NbNBr (Pmn21), +0.5% uniaxial strain along [100] by r2SCAN+D3(BJ) -> density of states within about 0.2 eV of the Fermi energy 0.423 states/eV per atom, total energy per atom referenced to zero strain 0.278 meV per atom, uniaxial stress (tension positive) 0.737 GPa
PdNiGe$_2$ (Pmc2$_1$, #26) by r2SCAN -> density of states within about 0.2 eV of the Fermi energy 0.240 states/eV per atom
TiCrRu2N2 (P4mm) by WC -> density of states within about 0.2 eV of the Fermi energy 1.232 states/eV per atom
ordered Ta$_{0.4}$Nb$_{0.6}$C (Immm, #71), -0.75% uniaxial strain along [100] by r2SCAN -> density of states within about 0.2 eV of the Fermi energy 0.322 states/eV per atom, total energy per atom referenced to zero strain 1.089 meV per atom, uniaxial stress (tension positive) -4.018 GPa
AuAlBr$_4$ (R-3m, #166) by PBE+D3(BJ) -> density of states within about 0.2 eV of the Fermi energy 0.930 states/eV per atom
ScAlTe$_2$H$_2$ (Pmm2, #25), at 16 GPa by vdW-DF-cx -> density of states within about 0.2 eV of the Fermi energy 0.187 states/eV per atom
TiVZn$_6$ (P4/mmm, #123), +0.5% uniaxial strain along [110] by PBE -> density of states within about 0.2 eV of the Fermi energy 0.671 states/eV per atom, total energy per atom referenced to zero strain 0.144 meV per atom, uniaxial stress (tension positive) 0.678 GPa
α-Pt$_2$Si, +2.4% biaxial strain in the (110) plane by RPBE -> density of states within about 0.2 eV of the Fermi energy 0.262 states/eV per atom, average band velocity magnitude at E$_F$ 10.31 10⁵ m/s
MoNbS$_4$ (Cmmm, #65) by LAK -> density of states within about 0.2 eV of the Fermi energy 0.643 states/eV per atom
face-centered cubic Er, -1.6% uniaxial strain along [001] by PBEsol -> density of states within about 0.2 eV of the Fermi energy 8.748 states/eV per atom, spin polarisation in the vicinity of the Fermi level -87.09 %, maximum local spin moment 2.339 Bohr magnetons, total energy per atom referenced to zero strain 0.310 meV per atom, uniaxial stress (tension positive) -0.160 GPa; vs measured: unstrained Er (phase not stated): ordered moment = 9 μB (for Er, 4.2 K, neutron diffraction)
RbC$_8$ (P6/mmm, #191), +3% biaxial strain in the (0001) plane, other dimensions held by PBE+D3(BJ) -> density of states within about 0.2 eV of the Fermi energy 0.243 states/eV per atom
L12 NiAu$_3$ by LDA (remark: doubtful) -> density of states within about 0.2 eV of the Fermi energy 0.627 states/eV per atom, average band velocity magnitude at E$_F$ 5.093 10⁵ m/s
TiSnSe$_4$, two-dimensional crystal, +1% biaxial strain in its plane by PBE (remark: doubtful) -> density of states within about 0.2 eV of the Fermi energy 0.258 states/eV per atom
hexagonal diamond Sn by PBE -> density of states within about 0.2 eV of the Fermi energy 0.055 states/eV per atom, G$_{Hill}$ 21.25 GPa, Young's modulus E in the Hill approximation 53.34 GPa, C$_{11}$ 67.38 GPa, C$_{12}$ 24.14 GPa, C$_{13}$ 16.30 GPa; vs measured: Sn (I41/amd): shear modulus = 18 GPa; Sn (β, I41/amd): Young's modulus = 50 GPa
KCoSe$_2$ (C2/c, #15) by PBEsol (remark: not the ground state; doubtful) -> density of states within about 0.2 eV of the Fermi energy 0.852 states/eV per atom, spin polarisation in the vicinity of the Fermi level -7.27 %
TaNbP2 (Pmm2), -3% biaxial strain in the (001) plane by LDA (remark: doubtful) -> density of states within about 0.2 eV of the Fermi energy 0.137 states/eV per atom
Au3Sn2Sb2 (Cm) by PBEsol -> density of states within about 0.2 eV of the Fermi energy 0.406 states/eV per atom
MoTaN$_2$ (P4/mmm, #123) by PBEsol+SOC (remark: doubtful) -> density of states within about 0.2 eV of the Fermi energy 0.565 states/eV per atom
Sn$_5$Te$_4$ (I4/mmm, #139) by PBE -> density of states within about 0.2 eV of the Fermi energy 0.412 states/eV per atom
ordered ZnSe$_{0.5}$Te$_{0.5}$ (P-6m2, #187), on the lattice of Fe2SeTe by PBE (remark: doubtful) -> density of states within about 0.2 eV of the Fermi energy 0.113 states/eV per atom
ScMo2Cr (P2/m), -2% biaxial strain in the (100) plane by PBE -> density of states within about 0.2 eV of the Fermi energy 1.057 states/eV per atom, average band velocity magnitude at E$_F$ 3.522 10⁵ m/s, total energy per atom referenced to zero strain 9.460 meV per atom, half-trace of the in-plane stress tensor (compression negative) -4.797 GPa
CrMnO$_4$ (Cmmm, #65), -0.75% uniaxial strain along [100] by PBEsol -> density of states within about 0.2 eV of the Fermi energy 0.348 states/eV per atom, spin polarisation in the vicinity of the Fermi level -66.70 %, maximum local spin moment 2.141 Bohr magnetons, total energy per atom referenced to zero strain 0.778 meV per atom, uniaxial stress (tension positive) -3.575 GPa
Zr$_2$TaNb$_2$N$_5$ (R3m, #160), -2.25% biaxial strain in the (0001) plane, other dimensions held by PBE -> density of states within about 0.2 eV of the Fermi energy 0.394 states/eV per atom
Fe (Im-3m) by PBEsol -> density of states within about 0.2 eV of the Fermi energy 0.921 states/eV per atom, average band velocity magnitude at E$_F$ 4.363 10⁵ m/s, spin polarisation in the vicinity of the Fermi level 40.99 %, maximum local spin moment 2.074 Bohr magnetons; vs measured: ordered moment = 2.22 μB (bcc, for Fe, polarised neutron diffraction)